Computed values

Task: estimate the SCAN+rVV10 result for monoclinic LaBr2I in No. 11 (remark: doubtful).
Answer: me* 3.35 m₀

Task: estimate the r2SCAN+D3(BJ) result for a 2D slab of NbSeTe (two layers, parallel, Se over a hollow) (remark: doubtful).
Answer: vacuum work function 5.19 eV

Task: estimate the rMS-RPBEl result for tetragonal Mo4Fe in No. 87 (remark: doubtful: it includes the strain energy of another functional's geometry).
Answer: formation enthalpy 0.11 eV per atom

Q: What does MACE-MPA-0 (machine-learned potential) give for tetragonal MgCu2SnSe4 in No. 111?
A: The formation enthalpy is -0.52 eV per atom.

Q: What does HISS give for orthorhombic Mn2FeIr2CoAlGa in No. 25 (1 + 1 superlattice)?
A: The maximum atom-resolved spin moment is 4.139 μB.

Q: What does r²SCAN give for hexagonal YInCO in No. 186?
A: The formation enthalpy is -1.37 eV per atom.

Task: estimate the r²SCAN result for tetragonal Li2Nb2FeRuPb2 in No. 115 (1 + 1 superlattice).
Answer: volume per atom 15.7 A^3/atom

Task: estimate the SevenNet-l3i5 (machine-learned potential) result for orthorhombic SiGe3C in No. 44.
Answer: formation enthalpy 0.34 eV per atom

Q: What does r²SCAN give for A15 Ta3Au in No. 223?
A: The lattice parameter a is 5.209 angstrom, the density ρ is 17.39 g cm⁻³, the average distance from each atom to its closest neighbor is 2.681 angstrom and the average distance from Ta to its 14 nearest neighbors is 3.027 angstrom.
In the lab, Ta3Au (Pm-3n) shows a = 5.22 Å (diffraction).

Task: estimate the EAM (force field) result for monoclinic MoWPt4Pd4 in No. 11 (2 + 2 superlattice).
Answer: shear modulus (VRH average) 42.63 GPa, isotropic Young's modulus in the Voigt–Reuss–Hill (VRH) scheme 120.1 GPa, νH 0.408, polycrystalline longitudinal elastic wave velocity vl 4.134 km/s, transverse acoustic velocity vT in polycrystalline form 1.629 km/s and θD from elastic constants 221.1 K

Q: What does EAM (force field) give for cubic PtMg3 in No. 221?
A: The shear modulus (VRH average) is 22.64 GPa, the isotropic Young's modulus in the Voigt–Reuss–Hill (VRH) scheme is 60.34 GPa, the single-crystal elastic constant C11 is 72.34 GPa, the single-crystal elastic constant C12 is 53.87 GPa, the single-crystal elastic constant C44 is 40.61 GPa and the highest Γ-point phonon frequency of the simulation cell is 321.5 cm-1.

Task: estimate the HSE result for orthorhombic ScNiGa in No. 74.
Answer: formation enthalpy -0.64 eV per atom